We ran vdW-DF3-opt1 on Zr4S2Se5Te in P3m1 and found that its DOS near EF (about ±0.4 eV) is 0.196 states/eV per atom. When As substituting for P (site 2 of 7) in TaNbMo5P7 in P3m1 (1 in 21) is calculated with r2SCAN+D3(BJ)-ATM+SOC, the DOS near EF (about ±0.4 eV) is 0.418 states/eV per atom. When Pt substituting for Pd in SrCa2Pd2 in P4/mbm (1 in 12) is calculated with HSE06, the DOS near EF (about ±0.4 eV) is 0.370 states/eV per atom. We ran rev-vdW-DF2 on Li substituting for Pd (next to 2 Au and 10 Pd) in Pd7Au in Fm-3m (1 in 28) and found that its DOS near EF (about ±0.4 eV) is 1.438 states/eV per atom. When a neutral native Pt interstitial in intermetallic SrScPt₂Zn in #119 (cell size N_atoms = 25) is calculated with PBEsol, the DOS near EF (about ±0.4 eV) is 0.516 states/eV per atom. We ran v2-sregTM on intermetallic CoPd in #187 and found that its DOS near EF (about ±0.4 eV) is 0.945 states/eV per atom, its spin polarization ratio near the Fermi energy is -63.77 % and its maximum local spin moment is 2.067 μB. In experiments on CoPd (alloy, Fm-3m), the ordered moment is 2 μB (for Co, neutron diffuse scattering). When intermetallic Pd₃Pt₃AlIn in #12 is calculated with SCAN+rVV10, the DOS near EF (about ±0.4 eV) is 0.673 states/eV per atom and the energy relative to the composition-weighted average of Pd₆AlIn and Pt₆AlIn in their Fm3̄m forms is -6.497 meV atom⁻¹. We ran PBEsol+D3(BJ)-ATM on intermetallic HfTi₃Ir₂Al₁₆ in #107 and found that its DOS near EF (about ±0.4 eV) is 0.438 states/eV per atom and its energy relative to the composition-weighted average of Hf₂IrAl₈ and Ti₂IrAl₈ in their P4/mmm forms is 2.213 meV atom⁻¹.